Simulation summary

rev-vdW-DF2 predicts that A15 SnV₃ ((111) in-plane biaxial strain of -1%) (remark: doubtful: the average over energy may be far from the value at the Fermi level itself, and can even change the other way) has an electronic DOS in a window of about ±0.2 eV centered on the Fermi energy of 1.593 states/eV per atom.
MACE-MPA-0 (machine-learned potential) gives Na₂BaSiS₃Se [P1] a shear modulus (VRH average) of 13.92 GPa, a Young's modulus E in the Hill approximation of 35.65 GPa, a Hill-averaged Poisson ratio of 0.280, a longitudinal wave velocity of the polycrystalline aggregate of 3.839 km s⁻¹, a transverse wave speed cT in a polycrystalline solid of 2.121 km s⁻¹ and an elastic Debye temperature θD of 237.7 K.
GGA-PBEsol predicts that Sr2Ca3Ni2 [C2/m] has a heat of formation of 0.00 eV atom⁻¹.
GGA-PBEsol gives C15 Pt₂Pu a near-EF spin polarization of 85.52 % and a maximum spin magnetic moment on a single atom of 4.960 Bohr magnetons.
EAM (force field) gives Pt₃CoFe₄ [P4/mmm] a C44 of 95.18 GPa, a Hill-averaged Poisson ratio of 0.389, a longitudinal wave velocity of the polycrystalline aggregate of 3.819 km s⁻¹, a transverse wave speed cT in a polycrystalline solid of 1.629 km s⁻¹ and an elastic Debye temperature θD of 237.0 K.
r²SCAN predicts that TaC₂ [P6/mmm] has an electronic DOS in a window of about ±0.2 eV centered on the Fermi energy of 0.428 states/eV per atom and an average electron speed at the Fermi level of 8.127 10⁵ m/s.
r2SCAN+rVV10 predicts that Hf5Au3 [P4/mmm] (remark: doubtful: it includes the strain energy of another functional's geometry) has a heat of formation of -0.46 eV atom⁻¹.
r²SCAN predicts that CoMnSi₂ [P2₁] has an electronic DOS in a window of about ±0.2 eV centered on the Fermi energy of 0.648 states/eV per atom.
MEAM (force field) gives PdCo₄ [I4/mmm] ((100) in-plane biaxial strain of +1.5%) a strain energy of 6.250 meV per atom and an average in-plane stress (tensile positive) of 5.541 GPa.
GGA-PBEsol gives SnHgCu₂S₄ [I4̄2m] (-3% biaxial (001) strain at constant perpendicular cell length) a calculated bandgap of 0.00 eV. When unstrained SnHgCu2S4 (I-42m) is measured, the band gap is 0.9 eV (powder, diffuse reflectance).
PET-OMat-S (machine-learned potential) predicts that CrNbF₆ [P4/mmm] has a lowest zone-centre optic mode frequency (negative when imaginary) of 23.26 cm⁻¹.
GGA-PBEsol predicts that InZnBa [P6̄m2] has a heat of formation of -0.31 eV atom⁻¹.
MACE-MPA-0 (machine-learned potential) gives Ti₂N₂Se [P3̄m1] a C44 of 60.81 GPa, a Hill-averaged Poisson ratio of 0.338, a longitudinal wave velocity of the polycrystalline aggregate of 6.255 km s⁻¹, a transverse wave speed cT in a polycrystalline solid of 3.094 km s⁻¹ and an elastic Debye temperature θD of 440.4 K.
PET-MAD-S 1.6 (machine-learned potential) predicts that TaHf₂Cu₆As₆ [P3̄1m] has a shear modulus (VRH average) of 46.85 GPa, a Young's modulus E in the Hill approximation of 124.4 GPa, a C11 of 200.3 GPa, a C12 of 89.78 GPa, a C13 of 73.75 GPa and a C33 of 205.5 GPa.
vdW-DF-cx predicts that Rh₂Ta [Immm] has an electronic DOS in a window of about ±0.2 eV centered on the Fermi energy of 1.109 states/eV per atom and an average electron speed at the Fermi level of 3.069 10⁵ m/s.
GGA-PBEsol predicts that sodium pyrosilicate [P2/c] has a volume of 13.2 Å^3/atom.
SevenNet-0 (machine-learned potential) predicts that CuV2Si2 [P4/mbm] has a C44 of 106.5 GPa, a Hill-averaged Poisson ratio of 0.326, a longitudinal wave velocity of the polycrystalline aggregate of 6.587 km s⁻¹, a transverse wave speed cT in a polycrystalline solid of 3.350 km s⁻¹ and an elastic Debye temperature θD of 481.4 K.
AM05 gives niobium dioxide [I4₁/amd] ((001) in-plane biaxial strain of +3%) an electronic DOS in a window of about ±0.2 eV centered on the Fermi energy of 0.329 states/eV per atom.
GGA-PBEsol gives PbPdTi [F4̄3m] a me* of 0.85 m0.
r2SCAN+SOC gives Ga₃PtY₄ [Imm2] (remark: doubtful: it includes the strain energy of another functional's geometry) a heat of formation of -0.91 eV atom⁻¹.
HSE predicts that Ni₆TeSe₇ [Cm] (using the Pd₆TeSe₇ cell parameters) has an electronic DOS in a window of about ±0.4 eV centered on the Fermi energy of 0.401 states/eV per atom.
r²SCAN gives GaIn₂P₂As [Immm] (at 10 GPa) a longest In bond length in the first coordination shell of 2.728 Å and a (V − V0)/V0 of -9.176 %.
optB88-vdW predicts that TaSe₅ [Cmcm] ((100) in-plane biaxial strain of -0.5%) has a calculated bandgap of 0.00 eV.
LDA gives cubic perovskite BaNbO3 [Pm-3m] (+1% biaxial strain in the (110) plane) an electronic DOS in a window of about ±0.2 eV centered on the Fermi energy of 0.251 states/eV per atom.
SevenNet-l3i5 (machine-learned potential) predicts that Al₃NiPt₂Zr₂Hf [Cm] has a heat of formation of -0.93 eV atom⁻¹.
PET-OMat-S (machine-learned potential) gives Co₂NiNb [P4/mmm] a lowest zone-centre optic mode frequency (negative when imaginary) of 168.5 cm⁻¹.
HSE gives ZrHf₃O₈ [P4̄m2] a calculated lowest direct band-gap energy E_dir of 6.081 eV.
GGA-PBEsol predicts that CsCl-type CoFe has an electronic DOS in a window of about ±0.4 eV centered on the Fermi energy of 0.896 states/eV per atom, a near-EF spin polarization of -66.31 % and a maximum spin magnetic moment on a single atom of 2.688 Bohr magnetons. As measured, CoFe (Pm-3m) has an ordered moment of 2.9 μB (for Fe).
LDA predicts that uranium arsenide [P6₃/mmc] (starting from the NiAs-type structure) (remark: without LO-TO splitting) has a highest Γ-point phonon frequency of 192 cm⁻¹.
r2SCAN+rVV10+SOC predicts that OsO2F4 [P61] (+1.5% biaxial strain in the (0001) plane, other dimensions held) (remark: doubtful) has a me* of 7.03 m0.
PET-OMat-S (machine-learned potential) predicts that Ni₄RhTa [F4̄3m] has a longitudinal wave velocity of the polycrystalline aggregate of 5.723 km s⁻¹, a transverse wave speed cT in a polycrystalline solid of 3.086 km s⁻¹ and an elastic Debye temperature θD of 445.3 K.
GAM predicts that ZrMoSn2S8 [C2/m] (-1.2% uniaxial strain along [100]) has an electronic DOS in a window of about ±0.4 eV centered on the Fermi energy of 0.462 states/eV per atom.